First-principles data

chalcopyrite MgSiP2 (space group I-42d) (-4.5% uniaxial strain along [110]) was studied in B1WC, where its theoretical smallest valence-to-conduction band gap at the same k-point equals 2.158 eV. In the lab, unstrained MgSiP2 (chalcopyrite, I-42d) shows a band gap of 2.34 eV (UV-vis-NIR transmittance).
Within DFT-PBEsol, HfO8Ti3 (space group Cm, #8) (ε_biax = +1% in the (001) plane) is found to have a harmonic mean of the directional hole effective masses of 2.819 m₀, an energy relative to the unstrained structure of 1.814 meV atom⁻¹ and a mean biaxial stress (tension positive) of 2.667 GPa.
CuNi7PtRu3 (space group Pmmm, #47) was studied in BEEF-vdW, where its enthalpy of formation equals 0.16 eV per atom.
Within HLE17, Ga4AlN3As2 (space group Cm) is found to have an electronic DOS in a window of about ±0.2 eV centered on the Fermi energy of 0.035 states/eV per atom.
Ag3BiInSn (space group R3, #146) (sheared by +4.5% between the [0001] and [1-100] axes) was studied in DFT (LDA), where its electronic DOS in a window of about ±0.2 eV centered on the Fermi energy equals 0.361 states/eV per atom.
Cd2HgSeTe3Zn (space group Pmm2, #25) was studied in DFT-HSE06, where its theoretical band-gap energy equals 1.04 eV.
Within DFT (LDA), GaInSTe (space group Cm, #8) (Cm configuration, 50% heteroatomic pairs) is found to have a CBM effective mass of 0.29 m₀.
Within DFT-r2SCAN, CoNiSi2 (space group Pmn21, #31) (sheared by +5.4% between the [010] and [001] axes) is found to have a mean nearest-neighbour distance of 2.247 Å, a shortest Co nearest-neighbour distance of 2.195 Å and a longest center-to-vertex distance in the Co coordination polyhedron of 2.401 Å.
Within SevenNet-0 (machine-learned potential), CCuNSe (space group P63mc, #186) is found to have an enthalpy of formation of 0.18 eV per atom.
AlAs2In5N4 (space group P3m1, #156) was studied in PET-OMAD-S (machine-learned potential), where its enthalpy of formation equals -0.03 eV per atom.
Within DFT-PBEsol, PdScSn2 (space group P4/nmm, #129) (using the GdPdSn2 cell parameters) is found to have an electronic DOS in a window of about ±0.2 eV centered on the Fermi energy of 0.593 states/eV per atom.
Within OFR2, AuV (space group P4/mmm, #123) is found to have an electronic DOS in a window of about ±0.2 eV centered on the Fermi energy of 1.230 states/eV per atom and an average vF of 3.436 10⁵ m/s.